| Crystal | Space group | Case | Method | Result | lab value |
|---|---|---|---|---|---|
| Ga4SiO8 | C2/m, No. 12 | - | r2SCAN | mean interatomic distance between gallium and its 4 nearest neighbouring atoms 1.889 Å | - |
| barium manganate(V) | R-3m, No. 166 | - | PBEsol+U | highest spin magnetic moment among all atomic sites 1.848 Bohr magnetons | - |
| Ga5P4Sb | I-4m2, No. 119 | on the lattice of Ga5As4Sb | PBEsol | softest optical mode frequency at q = 0 (negative if unstable) 55.35 cm-1 | - |
| half-Heusler lithium zinc arsenide | - | at 3 GPa | PBEsol+D3(BJ) | V/N 16 Å3/atom | - |
| Mn2NiPt9 | P-3m1 | +0.8% biaxial strain in the (0001) plane | v2-sregTM | computed energy gap 0.0 eV | - |
| Cs2SeF2Cl4 | I4/mmm | - | r2SCAN+D3(BJ)-ATM | V/N 28 Å3/atom | - |
| SrMgZnGa2 | I-4m2, No. 119 | - | vdW-DF-cx | V/N 22 Å3/atom | - |
| CsRbTe | P4/nmm, No. 129 | - | LDA | computed minimum direct energy gap 1.630 eV | - |
| 3R-molybdenum ditelluride | R3m, No. 160 | +3% biaxial strain in the (0001) plane | GW (G0W0 from r2SCAN) | computed energy gap 0.7 eV | unstrained MoTe2 (2H, P63/mmc): band gap 1.0 eV |
| AgIn2 | Fm-3m, No. 225 | - | PBEsol+SOC | mean density of states in a window of roughly ±0.2 eV centred on EF 0.366 states/eV per atom; mean Fermi velocity ⟨vF⟩ 12.20 10⁵ m/s | - |
| Ga5P3Sb2 | R3m, No. 160 | +1.6% uniaxial strain along [11-20] | HISS | V/N 23 Å3/atom | - |
| Ca2Mg3Pd2 | C2/m | +1% biaxial strain in the (001) plane | r2SCAN | softest optical mode frequency at q = 0 (negative if unstable) 75.60 cm-1 | - |